compound  symmetry  system  functional  volume [Å³ per atom]  experimental value
BaRhBiO6  P-31c  -  PBEsol  16.2  -
SrScIr2Ga2  P-3m1  -  vdW-DF2  22.0  -
Pd5AuBi  P4/mmm  -  MS-PBEl  17.4  -
Mg3AuIn2  P4/mmm  -  PBEsol  20.8  -
φ-AgIn2  I4/mcm  -  r²SCAN+SOC  22.4  volume 22.17 Å³/atom (diffraction)
CsKIn2F6  R3  biaxial ε∥ = +2.4%, (10-10) plane  CHGNet 0.3.0+D3(BJ) (machine-learned potential)  20.0  -
WCrO6  P4/nmm  -  r2SCAN  14.0  -
Pb2Cd2SeTe3  Pmm2  -  r2SCAN  30.2  -
BiSb2Te3  P-3m1  -  rev-vdW-DF2  33.2  -
Cd2Hg2SeTe3  Cm  -  PBEsol  33.0  -
alpha-B  -  biaxial ε∥ = +2.4%, (11-20) plane  HSE06  7.5  unstrained B (R-3m): volume 7.32 Å³/atom (diffraction)
Cu6MnO8  Fm-3m  -  PBEsol  9.6  -